- NiI3 [C2/m]: HSE06 hybrid DFT largest absolute integrated magnetization in any Ni atomic sphere 1.49 μ_B
- orthorhombic SiO$_{2}$ [Cmc2$_{1}$]: HSE06 hybrid DFT calculated lowest direct bandgap 7.58 eV, calculated E$_{g}$ (with SOC) 7.58 eV; vs measured: SiO2 (P42/mnm): optical gap 8.75 eV (single crystal, 290 K, optical absorption threshold); SiO2 (amorphous, fused silica): band gap 8.9 eV
- K2BaOsO4 [I-4m2]: r²SCAN shifted to the HSE06 gap n$_{∞}$ 2.00, ε$_{∞}$ 4.00, index of refraction at 589 nm 2.10, birefringence in the long-wavelength limit 0.221, double refraction for 589 nm light 0.217, direct absorption onset at α = 1 μm⁻¹ 1.98 eV
- SrPb2P2 [R-3m]: r²SCAN+rVV10 shifted to the HSE06 gap calculated absorption onset energy minus bandgap 0.48 eV, direct absorption onset at α = 10 μm⁻¹ 1.73 eV, coefficient of direct absorption for 589 nm light 15 per μm, limiting efficiency of a 0.5-micrometre-thick solar cell based on the direct absorption spectrum 8.2 %
- BiPoI [P3m1]: r²SCAN+rVV10 formation energy relative to the convex hull 0.0 meV atom⁻¹, cohesive energy E$_{c}$ 2.51 eV atom⁻¹, theoretical density 7.69 g/cm^3, formation energy per atom including spin-orbit coupling -0.286 eV atom⁻¹
- Sr2CrO5 [C2/m]: r2SCAN meta-GGA energy offset between the first and second valence bands 0.59 eV
- tetragonal Mg$_{4}$Au$_{3}$Ge [P4/mmm]: r2SCAN meta-GGA interband ε$_{2}$ at 0.5 eV 82, interband ε$_{2}$ at 0.75 eV 64, interband ε$_{2}$ at 1 eV 33, interband ε$_{2}$ at 1.25 eV 29, interband ε$_{2}$ at 1.5 eV 21, interband ε$_{2}$ at 2 eV 9.1
- orthorhombic Li$_{4}$Ra$_{3}$P$_{4}$ [Immm]: r2SCAN meta-GGA effective mass of electrons along the crystallographic b axis 0.25 m_0, m$_{e}$* along a 0.53 m_0, electron m* (∥ c) 36 m_0
- Sm3Fe5O12 [Ia-3d]: r²SCAN+U shifted to the HSE06 gap (remark: 4f levels left out) n$_{∞}$ 2.10, ε$_{∞}$ 4.42, index of refraction at 589 nm 2.17, Abbe number (ν$_{d}$) 20, direct absorption onset at α = 1 μm⁻¹ 3.87 eV, calculated absorption onset energy minus bandgap 0.71 eV
- Sr2MnPdO6 [R-3m]: r²SCAN+U shifted to the HSE06 gap n$_{∞}$ 2.55, ε$_{∞}$ 6.49, index of refraction at 589 nm 3.20, birefringence in the long-wavelength limit 0.121, double refraction for 589 nm light 0.244, direct absorption onset at α = 1 μm⁻¹ 2.06 eV
- CsV2TeO8 [P-3]: r2SCAN meta-GGA DOS at E$_{F}$ 0.34 per eV per atom
- monoclinic Ba$_{6}$NiPt$_{2}$ [C2/m]: r²SCAN+rVV10 number of 5p electrons per barium atom in filled states 6.0, E$_{F}$-referenced center of mass of the occupied Ba 5p partial DOS -14.12 eV, number of 3d electrons per nickel atom in filled states 9.2, E$_{F}$-referenced center of mass of the occupied Ni 3d partial DOS -1.32 eV, number of 5d electrons per platinum atom in filled states 9.5, E$_{F}$-referenced center of mass of the occupied Pt 5d partial DOS -3.01 eV
- tetragonal Nb$_{2}$MoRu [P4/mmm]: r2SCAN meta-GGA DOS at E$_{F}$ 0.36 per eV per atom
- monoclinic Y$_{3}$NiSi$_{3}$ [C2/m]: r2SCAN meta-GGA (remark: metallic, and in good metals electrons carry most of the heat) bulk-to-shear modulus ratio 1.47, compressional wave velocity 6.19 km s⁻¹, S-wave velocity V$_{S}$ 3.70 km s⁻¹, average sound velocity 4.09 km s⁻¹, Debye temperature (Θ$_{D}$) 451 K, minimum phonon thermal conductivity 1.0 W/m-K
- hexagonal TaNbInC [P$\bar{6}$m2]: r2SCAN meta-GGA L* value 73, CIELAB a* 2, CIELAB b* -3, CIELAB chroma 4
- orthorhombic Ga$_{4}$SnTe$_{7}$ [Pmn2$_{1}$]: HSE06 hybrid DFT calculated lowest direct bandgap 1.57 eV, calculated E$_{g}$ (with SOC) 1.41 eV, calculated SOC-corrected minimum direct gap 1.55 eV